Task: estimate the LDA result for rhombohedral SnSi₄CGe₄ (space group R3m) (pressurized to 3 GPa) (remark: doubtful).
Answer: density of states within about 0.2 eV of the Fermi level 0.131 states/eV per atom

Q: What does PET-OMAD-S (machine-learned potential) give for GeSi3 (space group R3m)?
A: The volume is 20.6 Å³ per atom.

Q: What does PET-MAD-S 1.6 (machine-learned potential) give for HgZn5SeTe5 (space group P3m1)?
A: The elastic constant C44 is 18.95 GPa.

Task: estimate the MACE-MPA-0 (machine-learned potential) result for monoclinic Li₂ScSbS₄ (space group C2/m).
Answer: volume 19.4 Å³ per atom

Q: What does GGA-PBE give for orthorhombic SnPbGe₂ (space group Pmn2₁) (-2% equibiaxial strain in (001))?
A: The density of states within about 0.2 eV of the Fermi level is 0.121 states/eV per atom, the energy relative to the unstrained cell is 4.989 meV/atom and the mean in-plane stress, positive in tension is -1.321 GPa.

Q: What does MACE-MPA-0 (machine-learned potential) give for orthorhombic AgCuIn (space group Imma)?
A: The volume is 18.1 Å³ per atom.

Task: estimate the LDA result for diamond-cubic Ge (space group Fd-3m) (at 2.5 GPa).
Answer: volume 21.2 Å³ per atom
When Ge (Fd-3m) at ambient pressure is measured, the volume is 22.64 Å³/atom (298 K, diffraction).

Q: What does AM05 give for wurtzite AlSb (space group P6₃mc) (+0.75% equibiaxial strain in (0001))?
A: The mean electron mass is 0.15 electron masses.
In the lab, unstrained AlSb (F-43m) shows an electron mass of 0.3 m_e (mean value).

Q: What does GGA-PBE give for a sheet of ZnAl2S4?
A: The lowest optical phonon at the zone centre (negative if imaginary) is 46.35 cm⁻¹.

Task: estimate the LDA result for orthorhombic AlB₃As₄ (space group Pmm2) (pressurized to 1.5 GPa).
Answer: volume 18.0 Å³ per atom

Q: What does r²SCAN give for Hf2CoCu (space group P4/mmm)?
A: The energy of formation is -0.18 eV per atom.

Task: estimate the PET-OMAD-S (machine-learned potential) result for rhombohedral Si₇Ge₃Sn₄ (space group R3m).
Answer: shear modulus (Hill average) 25.55 GPa, Young's modulus (Hill average) 67.55 GPa, elastic constant C11 99.68 GPa, elastic constant C12 40.40 GPa, elastic constant C13 43.29 GPa and elastic constant C33 117.7 GPa

Task: estimate the rSCAN result for InBAsSb (space group R3m) (at 3 GPa).
Answer: density of states within about 0.2 eV of the Fermi level 0.304 states/eV per atom and mean Fermi velocity 9.898 10⁵ m/s

Q: What does r²SCAN give for hexagonal LiZnSb (pressurized to 3 GPa)?
A: The change in volume is -4.910 %.

Task: estimate the PET-MAD-S 1.6 (machine-learned potential) result for Al4C2Si (space group R3m) (remark: doubtful: it relaxed to a cell whose proportions differ from the given one's by over 8%; without LO-TO splitting).
Answer: top optical phonon 827 cm⁻¹

Q: What does GGA-PBEsol give for monoclinic In₂Al₅AsSb₄P₂ (space group Cm) (-0.5% [100] uniaxial strain)?
A: The lattice constant a is 18.29 Å, the lattice constant b is 4.236 Å, the lattice constant c is 10.38 Å, the density is 4.391 g/cm³, the mean distance to the nearest neighbour is 2.522 Å and the shortest distance from P to its first shell of neighbours is 2.390 Å.